Computed values

Tl6SI4 (P4/mnc)
functional: SCAN
V/N: 38.0 Å^3/atom
experiment: volume 36.69 Å³/atom (293 K, diffraction)